Calculated properties

tetragonal GaPu in #139 | WC | magnetization M 2.70 μB/atom
LuNi2TaO6 in R3 | TASK | magnetization M 0.00 μB/atom
orthorhombic Cu3Pt2Co in #47, (001) biaxial strain, ε_∥ = +1.5%, ε_⊥ = 0 | LDA | magnetization M 0.39 μB/atom
orthorhombic MnAg2BaSe4 in #23, constrained to the BaAg2MnS4 lattice | r²SCAN | magnetization M 0.43 μB/atom
tetragonal UAsSe in #129 | PBEsol | magnetization M 0.74 μB/atom [experiment: saturation moment per atom = 0.43 μB (4.2 K, spontaneous moment from easy-axis magnetisation)]
rhombohedral Ge2MnTe4 in #166, (0001) plane strained biaxially by +0.5% | r²SCAN+rVV10 | magnetization M 0.50 μB/atom
cubic Co3Pt in #221 | PBEsol | magnetization M 1.39 μB/atom
VNiCl4I2 in C2/m | rVV10 | magnetization M 0.37 μB/atom
Mo3PbO8 in Immm | r²SCAN | magnetization M 0.33 μB/atom
PbGd2NiO5 in Immm | PBEsol | magnetization M 1.69 μB/atom
Ti4CoCu8Al3 in P4/mmm, at 4 GPa | PBEsol | magnetization M 0.20 μB/atom
tetragonal Co4EuSb3 in #123 | HSE06 | magnetization M 1.60 μB/atom
orthorhombic Pt6Co5Mo in #71, under 2 GPa pressure | PBEsol | magnetization M 0.74 μB/atom
Mn4PdPtNi4 in P4/m | AM05 | magnetization M 1.67 μB/atom
MoTlOCl4 in C2, +3% uniaxial strain along [001] | TASK | magnetization M 0.14 μB/atom
tetragonal Mn2BaPSb in #107, collinear AFM, moments changing sign from one (100) plane to the next | r²SCAN | magnetization M 0.00 μB/atom
orthorhombic MnO2 in #58, (001) plane strained biaxially by +0.5% | LDA | magnetization M 0.00 μB/atom
tetragonal Ni2AuCuCo in #99 | LDA | magnetization M 0.48 μB/atom
orthorhombic NiPt2 in #63 | AM05 | magnetization M 0.40 μB/atom
FeNi7B4 in Cmm2, +1.5% shear strain between [001] and [010] | r²SCAN | magnetization M 0.23 μB/atom
cubic AlMn in #221, (001) plane strained biaxially by +1.6% | LDA | magnetization M 0.88 μB/atom
hexagonal PuNaCO5 in #194, (11-20) plane strained biaxially by +1.2% | HSE06 | magnetization M 0.38 μB/atom
cubic NiLiRb2F6 in #225, collinear AFM, moments changing sign from one (111) plane to the next | r²SCAN | magnetization M 0.00 μB/atom
rhombohedral NiBaTe2O8 in #148 | HSE06 | magnetization M 0.17 μB/atom